Computed values

Crystal, Symmetry, measured, Functional, Volume per atom [Å^3/atom]
Pr₂CoAlO₆, "P2₁/c, #14", -, r2SCAN meta-GGA, 11
CH₃PCl₃, "Cm, #8", -, r2SCAN+D4, 21
Sr₂Y₂Fe₄O₁₁, "Pm, #6", -, r2SCAN meta-GGA, 12
Zr₂NiAl₄Si₂, "I4/mmm, #139", -, DFT (PBE), 16
NiAs-type MnO, -, MnO (Fm-3m): volume = 10.98 Å³/atom (diffraction), r2SCAN+U, 11
Mg₃Ni₄O₈, "R-3m, #166", -, r2SCAN meta-GGA, 10
Ca2YAs2, P-3m1, -, r2SCAN meta-GGA, 32
CeSc₃(BO₃)₄, "R32, #155", volume = 11.03 Å³/atom (diffraction), r2SCAN meta-GGA, 11
BaTiTeO6, P312, -, DFT (PBE), 16
Rb₃Lu₂Cl₉, "P-3m1, #164", -, r2SCAN+rVV10, 29
ScCrO₃, "R3c, #161", -, DFT (PBE), 11
CsNaRu2O6, P-31m, -, r2SCAN+rVV10, 16